crystal & symmetry & system & functional & remark & result & expt. \\
\hline
InAs (indium arsenide) & - & applied [001]–[110] shear of +4.5% & DFT (PBEsol) & - & nearest-neighbor distance averaged over all atoms 2.621 angstrom; minimum first-shell distance around In 2.621 angstrom; largest In–ligand distance in the first coordination shell 2.657 angstrom & - \\
Ti3V2N5 & R-3m & at 10 GPa & WC & - & computed band-gap energy 0.00 eV & - \\
Mg1 O4 Sc2 & R3m & - & DFT (PBEsol) & - & volume per atom 12.1 Å3/atom & - \\
Ag2 Cl6 Re1 & R$\bar{3}$ & - & r²SCAN+rVV10 & not the ground state; without LO-TO splitting & ω$_{max}$(Γ) 350 cm⁻¹ & - \\
Fe1 Ga2 Te4 & P$\bar{4}$2m & at p = 3 GPa & DFT (PBE) & doubtful & electronic density of states near the Fermi level (within about 0.4 eV) 0.371 states/eV per atom & - \\
TiS$_{2}$ (titanium disulfide) & P$\bar{3}$m1 & - & PBE+D3(BJ) & - & a 3.357 angstrom; c 5.510 angstrom; theoretical density 3.458 g/cc; nearest-neighbor distance averaged over all atoms 2.408 angstrom; minimum first-shell distance around S 2.408 angstrom; largest S–ligand distance in the first coordination shell 2.408 angstrom & a = 3.407, c = 5.697 Å (X-ray powder diffraction), density = 3.28 g/cm³ \\
KPO$_{3}$ (potassium metaphosphate) & R3m & at p = 2 GPa & PBE0@PBE & - & computed band-gap energy 5.71 eV & - \\
Ga9 In2 N12 Y1 & P1 & - & GFN1-xTB (tight binding) & - & volume per atom 13.4 Å3/atom & - \\